DFT results

QSGW gives Sn₂GeSiO₈ in #10 a calculated band gap of 4.94 eV. r2SCAN+rVV10 predicts that a sheet of NaSnBr3 in Cmc21 (1 layer) has a calculated band gap of 2.65 eV. SCAN predicts that the Ba₄SbTe₂Br(100) surface in #139 (slab thickness = 13.8 Å) has a calculated band gap of 1.02 eV. vdW-DF predicts that the CrZn₄(110) surface in #87 (slab thickness = 12.6 Å) has a calculated band gap of 0.00 eV. OFR2 predicts that PtNiSi₂ in #11 has a calculated band gap of 0.00 eV. LDA gives the NiAgAl₃(112̄0) surface in #160 (slab thickness = 7.1 Å) a calculated band gap of 0.00 eV. r²SCAN gives ScPt5Zn4 in P4/mmm a calculated band gap of 0.00 eV. HSE12s gives FeIr₂ in #12 (remark: not the ground state) a calculated band gap of 0.00 eV. r2SCAN+D3(BJ) predicts that Hf₂Ti₂VSe₁₀ in #12 has a calculated band gap of 0.00 eV. r²SCAN gives the Hf₄CuP(101) surface in #124 (slab thickness = 8.1 Å) a calculated band gap of 0.00 eV. HISS predicts that the (100) surface of PbSn2S2Se in Cmc21 (11.3 Å film) has a calculated band gap of 1.41 eV. r²SCAN gives SrSn₂Se₃ in #26 a calculated band gap of 0.55 eV. r²SCAN predicts that YLu3Cu4C4 in I-42m has a calculated band gap of 0.00 eV. HSE06 gives the AgInSn₃(001) surface in #12 (slab thickness = 11.6 Å) a calculated band gap of 0.00 eV. r²SCAN gives the Sc₂PBi(112̄0) surface in #194 (slab thickness = 7.6 Å) a calculated band gap of 0.00 eV. HSE06 predicts that Cr3Rh4 in C2/m has a calculated band gap of 0.00 eV. HSE06 predicts that Ni₂AlSiGe₂ in #1 has a calculated band gap of 0.00 eV. HSE06 gives the LaYBC₂(100) surface in #107 (slab thickness = 7.5 Å) a calculated band gap of 0.15 eV. SG4 gives CsHg2GaSe4 in I222 a calculated band gap of 1.49 eV. GGA-PBEsol predicts that Cs2AgPbBr5Cl in I4mm has a calculated band gap of 0.00 eV. r²SCAN predicts that a freestanding sheet of VSnS₂Se₂ in #6 (1 monolayer) has a calculated band gap of 0.00 eV. SCAN+rVV10 predicts that the (110) surface of Mn2CoSb in F-43m (6.3 Å film) has a calculated band gap of 0.00 eV. GGA-PBEsol predicts that a (110) film of Fe5CoNi4 (about 8 Å thick ({310} on the underlying tetragonal axes), with Pd for the outermost Fe) has a calculated band gap of 0.00 eV. HSE06 gives the Pt₃Al₂(0001) surface in #194 (slab thickness = 13.0 Å) a calculated band gap of 0.00 eV. GGA-PBEsol gives the MoAl₂(001) surface in #63 (slab thickness = 7.3 Å) a calculated band gap of 0.00 eV. In the lab, bulk MoAl2 (phase not stated) shows a band gap of 0 eV (metallic, no gap). HSE06 gives CsYCdBr₆ in #149 a calculated band gap of 4.56 eV. r²SCAN predicts that the (001) surface of Mg3MoN3 in Cmcm (4.4 Å film) has a calculated band gap of 0.22 eV. RS-DDH gives chalcopyrite BeCN2 in I-42d a calculated band gap of 5.60 eV. rev-vdW-DF2 predicts that a (001) film of BaSnBi2 (about 9 Å thick (on the ordered crystal's own axes), with As for the outermost Bi) has a calculated band gap of 0.00 eV. AM05 gives Sr₄PbTe₅ in #139 a calculated band gap of 1.42 eV. r²SCAN gives the hcp calcium(0001) surface (slab thickness = 16.0 Å) a calculated band gap of 0.00 eV. When bulk Ca (Fm-3m) is measured, the band gap is 0 eV (a metal, no gap). HSE06 predicts that BSi₂As in #122 has a calculated band gap of 0.66 eV.